HSE06 gives ZnGeAsP (I212121, #24) a calculated lowest direct bandgap of 1.76 eV.

strained cells' levels (r²SCAN, without spin-orbit coupling) gives hexagonal antiperovskite Ba3SbN (P63/mmc, #194) a deformation potential constant for holes of 1.9 eV.

r2SCAN predicts that Ba3RuO7 (P4/mbm, #127) has an atomic volume of 15.6 Å^3/atom.

r2SCAN gives TiIrSi(210) (Pnma, #62) a surface energy per unit area of 2.23 J/m2.

r²SCAN+rVV10 predicts that CaScSbTe(10-11) (P63mc, #186) (remark: may be polar) has a surface energy per unit area of 0.84 J/m2.

r2SCAN gives Ca2Ir3Al9 (Cmcm) an atomic volume of 16.9 Å^3/atom. Measurements on Ca2Ir3Al9 (Cmcm) find a volume of 16.87 Å³/atom (293 K, diffraction).

r2SCAN gives In2Ti6Si2O(PO4)12 (R-3, #148) an atomic volume of 13.2 Å^3/atom.

HSE06 with spin-orbit coupling where it matters, averaged at 300 K, over all directions predicts that ZnIn4P4S (R3m, #160) (carriers: holes) has an average hole effective mass (HSE06) of 0.68 m0.

r²SCAN+rVV10 gives the (11-20) surface of In3PTe3 (R3m) a surface energy per unit area of 0.49 J/m2.

r2SCAN gives Si2Se (Cmcm, #63) a ρ of 3.17 g/cm3, a signed distance to the hull of all other phases (positive above) of 58 meV per atom and an E_coh of 4.16 eV per atom.

r2SCAN predicts that Ba2CuS2Br2 (I4/mmm, #139) has an E(first peak) − E(first inflection) of 0.8 eV.

r2SCAN predicts that TiNb3O6 (R-3, #148) has a shear modulus of elasticity of 79 GPa and an E of 205 GPa.

the Boltzmann equation for a metal (r²SCAN, scaled by Ziman's formula, with PBEsol's spin-orbit correction) predicts that Ti2TaC (C2/m, #12) has a phonon-limited resistivity at 77 K from the Ziman formula (r2SCAN, including any spin-orbit correction) of 7.61 μΩ cm.

r²SCAN+rVV10 predicts that Bi8Se9 (R-3m, #166) has an atomic volume of 29.8 Å^3/atom.

r²SCAN+U predicts that K2Cu9CdV6O26 (Pm, #6) has a shear modulus of elasticity of 24 GPa and an E of 67 GPa.

r2SCAN gives Zr3NbC4 (Cmmm, #65) (spin-orbit: if heavy) a phonon-limited electrical resistivity at 300 K in the lowest-resistivity direction of 18.53 μΩ cm, a resistivity anisotropy ρ_max/ρ_min of 1.13, a phonon-limited resistivity at 77 K from the Ziman formula (r2SCAN, including any spin-orbit correction) of 1.67 μΩ cm, a relative increase in electron-phonon resistivity with temperature at 300 K in r²SCAN (spin-orbit correction included, if any) of 0.466 % per K, an electron transport relaxation time τtr at 300 K (Drude model, r2SCAN, incl. any SOC correction) of 9.6 fs and a plasma frequency (r2SCAN, with any SOC correction) of 5.05 eV.